When tetragonal Ti2NbRh3 [P4/mmm, tetragonal] is calculated with SevenNet-l3i5 (machine-learned potential), the volume is 15.4 Å³ per atom. When AcSCl [F-43m] is calculated with r²SCAN, the volume is 29.3 Å³ per atom. When orthorhombic ZnHgS2 [Pmn21, orthorhombic] (-0.75% biaxial strain in the (001) plane) is calculated with HSE, the volume is 23.8 Å³ per atom. When monoclinic Ba2BiTaO6 is calculated with HSE, the volume is 15.7 Å³ per atom. When tetragonal Cu2GaAlTe4 [I-42m, tetragonal] is calculated with r²SCAN, the volume is 27.3 Å³ per atom. When wurtzite AlP [P63mc] (at 0.5 GPa) is calculated with PET-MAD-S 1.6 (machine-learned potential), the volume is 20.5 Å³ per atom. When rhombohedral Tl2Ga2SSe3 [R3m, rhombohedral] is calculated with DFT-LDA, the volume is 25.4 Å³ per atom. When monoclinic Cd4ZnHgSe6 [Cm, monoclinic] is calculated with Stillinger-Weber (force field), the volume is 26.9 Å³ per atom. When Cs2SrF4 [I4/mmm] (+1% biaxial strain in the (001) plane) is calculated with r2SCAN+rVV10+SOC, the volume is 23.7 Å³ per atom. We ran r²SCAN on rhombohedral V6Mo [R-3, rhombohedral] (-1.5% biaxial strain in the (0001) plane) and found that its volume is 13.5 Å³ per atom. We ran DFT-LDA on RhIr7 [Fm-3m] and found that its volume is 13.7 Å³ per atom. When monoclinic Pb5S4Se [C2/m, monoclinic] is calculated with PET-OMat-S (machine-learned potential), the volume is 27.6 Å³ per atom. When monoclinic Au2PdCuIn2 [C2, monoclinic] is calculated with MACE-MPA-0 (machine-learned potential), the volume is 18.5 Å³ per atom. We ran r2SCAN-L on B2 RuZr and found that its volume is 17.5 Å³ per atom. Measurements on it find a volume of 17.21 Å³/atom (diffraction). When tetragonal Ba2SbH [P4/nmm, tetragonal] is calculated with DFT-LDA, the volume is 29.7 Å³ per atom. When monoclinic Ta4V2N3 [C2/m, monoclinic] is calculated with GGA-PBEsol, the volume is 12.2 Å³ per atom.